Computed values

* MgSc2Al, (110) film, about 7 Å thick, with Zn for the outermost Mg: GGA-PBE electron work function 3.96 eV
* CoB (Pnma), (001) surface, 5.8 Å film: LDA electron work function 5.30 eV
* HfSi(11-20) surface (P63/mmc, #194), 7.5 Å thick layer: GGA-PBEsol electron work function 4.34 eV
* Ta2Nb2C3 (R3m), (11-20) surface, 7.8 Å film: GGA-PBEsol electron work function 3.90 eV
* GaAlAsSb(11-20) surface (R3m, #160), 6.2 Å thick layer: LDA electron work function 5.14 eV
* ZrCuSiAs(100) surface (P4/nmm, #129), 5.5 Å thick layer: GGA-PBE electron work function 4.61 eV
* In(0001) surface (P63/mmc, #194), 5.4 Å thick layer: PBEsol+SOC electron work function 4.10 eV [experiment: In (phase not stated): work function 4.12 eV (polycrystal or average over low-index faces)]
* zinc-blende HfC(110) surface, 8.9 Å thick layer: LDA (remark: doubtful) electron work function 2.96 eV [experiment: HfC (Fm-3m): work function 4.63 eV]
* Ta2NbC3(10-10) surface (P-3m1, #164), 10.9 Å thick layer: LDA electron work function 4.27 eV
* NaZn2Ga2(100) surface (I4/mmm, #139), 7.9 Å thick layer: GGA-PBEsol electron work function 3.48 eV
* 3R-NbS2, 2D slab, 2L: LDA electron work function 6.36 eV
* Ti, film with its surfaces parallel to the (0001) planes, ~9 Å thick: WC electron work function 4.51 eV
* FeSi-type PtAl(001) surface, 9.8 Å thick layer: GGA-PBE electron work function 4.51 eV
* RuNiSi4(101) surface (P4/mmm, #123), 15.9 Å thick layer: GGA-PBEsol electron work function 5.06 eV
* PtCu4 (R-3m), (10-11) surface, 6.7 Å film: LDA electron work function 5.15 eV
* HfTiN(100) surface (Pmn21, #31), 9.4 Å thick layer: GGA-PBE electron work function 3.26 eV